Calculated properties

With DFT (r2SCAN), we obtain for the (130) surface of Ta3WSi2 in Fmm2 a γ_surf of 2.73 J m⁻².

With hybrid DFT (HSE06), we obtain for perovskite BiInO3 in #33 a volume per atom of 14.2 Å^3/atom. In experiments on BiInO3 (Pna21), the volume is 13.99 Å³/atom (diffraction).

With r2SCAN+U+rVV10, we obtain for VO2F in C2/c a mass per unit volume of 3.41 g/cm³ and an energy above the lowest-energy combination of other phases of 54 meV per atom.

Calculations on monoclinic BiNb2SbO8 in #4 with DFT (r2SCAN) yield a mass per unit volume of 6.46 g/cm³, an energy above the lowest-energy combination of other phases of -5 meV per atom and a cohesive energy of the solid of 5.68 eV atom⁻¹.

With DFT-PBEsol, we obtain for an orthorhombic Ba2Cu2Ga(110) slab in #71 a γ_surf of 0.53 J m⁻².

With DD-r2SCANH with spin-orbit coupling, we obtain for monoclinic RbAlTi3O8 in #8 a calculated bandgap energy of 4.93 eV.

Calculations on a rhombohedral BiMgTe(0001) slab in #166 with DFT (r2SCAN) yield a γ_surf of 0.05 J m⁻².

With r2SCAN+rVV10, we obtain for orthorhombic B2AsP in #65 a net magnetization of 0.00 μB/atom.

Calculations on a chalcopyrite CuInS2(111) slab with DFT (r2SCAN) (remark: may be polar) yield a γ_surf of 0.63 J m⁻².

Calculations on monoclinic TiW3O5(PO4)4 in #7 (nonmagnetic calculation) with r2SCAN+U yield a volume per atom of 13.3 Å^3/atom.

Calculations on rhombohedral Rb3AuSe2 in #167 with r2SCAN+rVV10 yield a volume per atom of 38.1 Å^3/atom.

With DFT (r2SCAN), we obtain for a rhombohedral Ti2Mo2Au6N3(0001) slab in #166 a γ_surf of 0.90 J m⁻².

With r2SCAN+U, we obtain for trigonal CuBe2AlO4 in #164 a G of 114 GPa and a Young's modulus (Y) of 289 GPa.

With r2SCAN+rVV10, we obtain for Zr5ZnSb2 in Pnma an average formation energy E_f for a vacancy set of 1.96 eV.

With r2SCAN+rVV10, we obtain for LiGe10MoTe8Se4 in P3m1 a volume per atom of 25.2 Å^3/atom.

Calculations on the (100) surface of Nd2GeO5 in P21/c with the study of adsorption in HSE06 (starting from r2SCAN's structures) yield an OH adsorption energy (HSE06) of 1.98 eV.

With r2SCAN+rVV10, we obtain for Sc4Hf3S12 in C2/m a formation energy of -1.99 eV atom⁻¹.

Calculations on Cs4CdAs14 in C2 with r2SCAN+rVV10 yield a formation energy of -0.33 eV atom⁻¹.

With DFT (r2SCAN), we obtain for tetragonal CaPaSb2 in #123 a mass per unit volume of 6.88 g/cm³, an energy above the lowest-energy combination of other phases of 33 meV per atom, a cohesive energy of the solid of 4.31 eV atom⁻¹ and a density of states at the Fermi level of 0.18 per eV per atom.

Calculations on AlV2O4 in R3m with DFT (r2SCAN) yield a maximum local moment m_max of 1.93 Bohr magnetons, a magnetisation μ_0M of 0.33 T and a lowest energy among non-FM spin configurations, referenced to FM of -122 meV per magnetic atom.

With DFT (r2SCAN), we obtain for cubic Mn3ScN4 in #221 a calculated bandgap energy of 0.00 eV.

With DFT (r2SCAN), we obtain for tetragonal KAg2Se2 in #139 a mass per unit volume of 5.54 g/cm³, an energy above the lowest-energy combination of other phases of 40 meV per atom and a density of states at the Fermi level of 0.70 per eV per atom.

Calculations on monoclinic Sr7Bi23O40 in #12 with r2SCAN+rVV10 yield a mass per unit volume of 7.82 g/cm³, an energy above the lowest-energy combination of other phases of 82 meV per atom, a cohesive energy of the solid of 4.29 eV atom⁻¹ and a density of states at the Fermi level of 0.12 per eV per atom.

With r2SCAN+rVV10, we obtain for rhombohedral TlScSe2 in #166 a volume per atom of 25.7 Å^3/atom.

With r2SCAN+U ΔSCF, scaled to measurement, we obtain for cubic Lu2O3 in #206 an estimated lowest 4f→5d absorption energy of Ce³⁺ of 2.47 eV.

With DFT (r2SCAN), we obtain for monoclinic Li31MnO8SeCl15 in #3 (remark: the magnetic order is undecided) a maximum local moment m_max of 3.94 Bohr magnetons, a magnetisation μ_0M of 0.08 T and a lowest energy among non-FM spin configurations, referenced to FM of 0.0 meV per magnetic atom.

With DFT (r2SCAN), we obtain for Rb3GdMgHfO6 in C2 (remark: the magnetic order is undecided) a net magnetization of 0.58 μB/atom.

With DFT-PBEsol, we obtain for Al3GeP2 in I-4m2 a mass per unit volume of 2.79 g/cm³, an energy above the lowest-energy combination of other phases of 96 meV per atom and a density of states at the Fermi level of 0.13 per eV per atom.

Calculations on tetragonal InAl3N4 in #121 with DFT (r2SCAN) yield a formation energy of -1.20 eV atom⁻¹.

Calculations on orthorhombic CsPrTeCl2 in #62 with hybrid DFT (HSE06) (remark: 4f levels left out) yield a calculated bandgap energy of 2.62 eV.

Calculations on orthorhombic LuPtAl in #62 with DFT (r2SCAN) yield a mass per unit volume of 11.75 g/cm³, an energy above the lowest-energy combination of other phases of -84 meV per atom, a cohesive energy of the solid of 5.79 eV atom⁻¹ and a density of states at the Fermi level of 0.39 per eV per atom.

With r2SCAN+U, we obtain for γ-Cu2V2O7 a volume per atom of 12.2 Å^3/atom. Experiment gives it a volume of 12.24 Å³/atom (diffraction).